Simulation summary

crystal & symmetry & system & functional & remark & net magnetic moment [μB per atom] & expt. \\
\hline
cubic Bi$_{3}$FeO & Pm$\bar{3}$m & at the lattice parameters of Bi$_{3}$GaO & DFT (PBEsol) & - & 0.56 & - \\
orthorhombic manganese(II) telluride & Cmc2$_{1}$ & uniaxial ε_[100] = +2.4%, ε$_{⊥}$ = 0 & DFT (PBEsol) & - & 0.00 & - \\
rhombohedral MnCo$_{4}$Ga$_{3}$ & R$\bar{3}$m & biaxially strained by -3.6% in the (0001) plane & DFT (r2SCAN) & - & 0.68 & - \\
monoclinic FeCo$_{3}$Cu$_{2}$ & P2/m & - & mTASK & - & 1.46 & - \\
CuRuCo4Ni4 & P2/m & - & DFT (PBEsol) & - & 0.91 & - \\
tetragonal Ba$_{2}$Ag$_{2}$CoO$_{2}$Se$_{2}$ & I4/mmm & - & rVV10 & - & 0.25 & - \\
tetragonal Hf$_{2}$VPd$_{2}$ & I4/mmm & - & DFT (LDA) & - & 0.48 & - \\
monoclinic MgRuO$_{4}$F & C2/m & - & rev-vdW-DF2 & - & 0.15 & - \\
tetragonal Co$_{4}$Al$_{3}$GaGe$_{4}$ & I4mm & - & LAK & - & 0.21 & - \\
rhombohedral GdPb$_{3}$ & R$\bar{3}$m & - & hybrid DFT (HSE06) & - & 1.81 & - \\
tetragonal BaMnPF & P4/nmm & - & hybrid DFT (HSE06) & - & 1.25 & - \\
beta-manganese monoboride & - & biaxially strained by +1% in the (100) plane & r2SCAN+rVV10 & - & 1.04 & MnB (Pnma): net moment 0.92 μB/atom (at 10 K, by vibrating-sample magnetometry, on a single crystal) \\
hexagonal FeCo$_{4}$Mn & P6/mmm & under uniaxial strain of +2.4% in the [0001] direction & PBEsol+SOC & doubtful & 0.66 & - \\
rhombohedral Zr$_{2}$Cu$_{3}$Si & R$\bar{3}$m & at the lattice parameters of Zr$_{2}$Rh$_{3}$Si & hybrid DFT (HSE06) & - & 0.41 & - \\
V4SiSe8 & F-43m & - & DFT (PBEsol) & - & 0.31 & - \\
rhombohedral VFe$_{2}$Ni & R$\bar{3}$m & - & optB86b-vdW & - & 1.08 & - \\
rhombohedral CoNiO$_{3}$ & R$\bar{3}$ & - & DFT (PBEsol) & - & 0.20 & - \\
trigonal ZrMoS$_{3}$Te & P3m1 & at a pressure of 4 GPa & rVV10 & - & 0.11 & - \\
Ba2CoGe & Cm & - & hybrid DFT (HSE06) & doubtful & 0.48 & - \\
cubic MnRhPtAl & F$\bar{4}$3m & - & AM05 & - & 1.13 & - \\
hexagonal Mn$_{3}$Ge & - & (0001) plane strained biaxially by +2.4%, remaining dimensions unchanged & LDA+SOC & - & 2.20 & unstrained Mn3Ge (D0_22, I4/mmm): saturation moment per atom 0.23 μB (298 K, composition Mn3.4Ge) \\
Li2MnSnSe4 & I-4 & +1.5% biaxial strain in the (001) plane & DFT (r2SCAN) & - & 0.00 & - \\
tetragonal SrMn$_{2}$As$_{2}$ & I4/mmm & at a pressure of 0.5 GPa & DFT (r2SCAN) & - & 0.00 & - \\
cubic AgNiP & F$\bar{4}$3m & at the lattice parameters of CuNiP & hybrid DFT (HSE06) & - & 0.03 & - \\